{"formula": "Yb₂AlTaO₆", "sg": "P2₁/c", "xc": "r2SCAN", "computed smallest direct gap [eV]": 0.60}
{"formula": "TaNbSi", "sg": "P4/mbm", "xc": "r2SCAN", "D_calc [g/cc]": 10.34, "signed distance to the hull of all other phases (positive above) [meV atom⁻¹]": 30, "cohesive energy (E_coh) [eV per atom]": 6.97, "DOS at the Fermi level [per eV per atom]": 0.52}
{"formula": "CaY2Ir2GeSi2", "sg": "Cmcm", "xc": "r2SCAN", "formation energy [eV per atom]": -1.01}
{"formula": "In₄GeS₄", "sg": "Pa3̄", "xc": "r2SCAN", "average volume per atom [Å^3/atom]": 25.9, "experimental value": "volume = 24.75 Å³/atom (diffraction)"}